Computed values

V_Mg (q = 0) (next to 2 Se and 2 Te) in tetragonal Mg3SeTe2 (I-4m2, #119) (supercell size: 30 atoms, reference: pure elements) was studied in LAK (remark: doubtful: it includes the strain energy of another functional's geometry), where its defect formation enthalpy ΔHf equals 4.27 eV.
the antifluorite potassium hexachloroplatinate(111) surface (film thickness 5.8 Å) was studied in PBE, where its EA equals 4.59 eV.
Measurements on Zr3Ga2 (P4/mbm) find a = 7.349, c = 3.692 Å (diffraction). Zr3Ga2 (P4/mbm) was studied in PBE, where its cell length a equals 7.365 angstrom, its lattice parameter c equals 3.697 angstrom, its density equals 6.841 g/cm3, its mean NN distance equals 2.729 angstrom and its minimum distance between any two atoms equals 2.581 angstrom.
Experiment gives the (111) surface of Ta (Im-3m) a work function of 4 eV (bcc, single crystal, (111) face, thermionic emission). the body-centered cubic tantalum(111) surface (film thickness 13.3 Å) was studied in LDA, where its E_vac − EF equals 4.06 eV.
Experiment gives MgO (Fm-3m) a surface energy of 1.2 J/m² (experimental). The (110) surface of magnesium oxide (MgO) (film thickness 13.4 Å) was studied in LDA, where its surface energy γ equals 2.72 J/m².
Experiment gives TiSi2 (Fddd) a work function of 3.95 eV. Within PBE, the C54 titanium disilicide(100) surface (Fddd, #70) (film thickness 7.1 Å) is found to have an E_vac − EF of 3.94 eV.
rhombohedral Cd2Zn2SeTe3 (R3m, #160) was studied in r²SCAN+D3(BJ) (remark: doubtful: it includes the strain energy of another functional's geometry), where its enthalpy of formation equals -0.55 eV/atom.
the orthorhombic Hf2GaSi(100) surface (Pmn21, #31) (film thickness 5.6 Å) was studied in PBE, where its E_vac − EF equals 4.16 eV.